First-principles data

Task: estimate the PET-OMAD-S (machine-learned potential) result for delafossite CuYO₂ (R3̄m).
Answer: mean atomic volume 15.0 Å³/atom

Q: What does optB88-vdW give for rhombohedral ordered Ge₀.₅Si₀.₅C (R3m) (biaxially strained by +2% in the (0001) plane)?
A: The mean atomic volume is 12.4 Å³/atom.

Task: estimate the PBEsol result for orthorhombic MgSe (Cmc2₁).
Answer: mean atomic volume 26.1 Å³/atom

Q: What does PBEsol give for rhombohedral ordered GeS₀.₅Te₀.₅ (R3̄m)?
A: The mean atomic volume is 22.2 Å³/atom.

In experiments on LaTe (Fm-3m), the volume is 32.91 Å³/atom (diffraction).
Task: estimate the PBE result for rocksalt LaTe (Fm3̄m).
Answer: mean atomic volume 34.3 Å³/atom

Experiment gives OsSi (P213) a volume of 13.22 Å³/atom (diffraction).
Q: What does PBE give for B2 OsSi?
A: The mean atomic volume is 12.9 Å³/atom.

When Li2O (Fm-3m) is measured, the volume is 8.26 Å³/atom (diffraction).
Task: estimate the PBEsol result for cubic Li₂O (Fm3̄m).
Answer: mean atomic volume 8.0 Å³/atom

In the lab, SrF2 (Fm-3m) shows a volume of 15.54 Å³/atom (diffraction).
Task: estimate the PBEsol result for cubic SrF₂.
Answer: mean atomic volume 16.0 Å³/atom

Q: What does PBE give for orthorhombic AgMo₃ (Cmmm)?
A: The mean atomic volume is 16.2 Å³/atom.

Task: estimate the PET-OMAD-S (machine-learned potential) result for cubic MgAu₂Sc (Fm3̄m).
Answer: mean atomic volume 18.0 Å³/atom

Experimentally, SiO2 (P3121) at ambient pressure has a volume of 12.62 Å³/atom (diffraction).
Q: What does PET-OMat-S (machine-learned potential) give for β-cristobalite SiO₂ (I4̄2d) (at p = 4 GPa)?
A: The mean atomic volume is 13.5 Å³/atom.

Q: What does LDA give for tetragonal AlCuAg₂ (I4̄m2)?
A: The mean atomic volume is 14.4 Å³/atom.

Q: What does LDA give for B2 AlCo (biaxially strained by +1.5% in the (111) plane)?
A: The mean atomic volume is 11.1 Å³/atom.

Q: What does PBEsol give for B1 SrTe (biaxially strained by +1.2% in the (110) plane)?
A: The mean atomic volume is 36.6 Å³/atom.

When Al4C3 (R-3m) at ambient pressure is measured, the volume is 11.42 Å³/atom (diffraction).
Q: What does PBE give for rhombohedral Al4C3 (R-3m) (at 10 GPa)?
A: The mean atomic volume is 11.0 Å³/atom.

Task: estimate the r2SCAN result for cubic ordered Zr₀.₇₅Ti₀.₂₅N (Pm3̄m).
Answer: mean atomic volume 11.5 Å³/atom